Simulation summary

Compound & Space group & System & Method & Remark & Result & experiment \\
\hline
orthorhombic Ba8Sn4S15 & Pca21, #29 & - & BLYP & it relaxed far from the starting structure & volume 32.3 Å³ per atom & - \\
B2 RhAl & Pm-3m & - & DFT-PBEsol & - & volume 13.1 Å³ per atom & - \\
orthorhombic Cr3C2 & Pnma, #62 & - & r²SCAN0 & - & volume 9.9 Å³ per atom & volume 8.98 Å³/atom (diffraction) \\
Mn4Nb2O9 & P-3c1 & on the r2SCAN+rVV10 structure & DFT-HSE06 & on the structure from r²SCAN+rVV10, of the electrons alone, at long wavelengths & refractive index 2.19; birefringence 0.0802 & - \\
hcp Tc & P63/mmc, #194 & - & BEEF-vdW & - & longitudinal speed of sound 6.44 km/s; transverse speed of sound 3.43 km/s; Debye temperature 466 K & longitudinal speed of sound 6220 m/s (hcp, polycrystal, 298 K), transverse speed of sound 3270 m/s (hcp, polycrystal, 298 K), Debye temperature 411 K (A3) \\
C49 ZrSi2 & - & - & vdW-DF-cx & - & elastic constant C33 288 GPa; elastic constant C44 111 GPa; elastic constant C66 114 GPa & - \\
rock-salt SrO & - & - & BLYP & - & formation energy -2.89 eV per atom & formation enthalpy -592 kJ/mol (NaCl type, 298 K) \\
alpha-B6O & - & - & DFT-r2SCAN & - & cohesive energy 6.43 eV per atom & - \\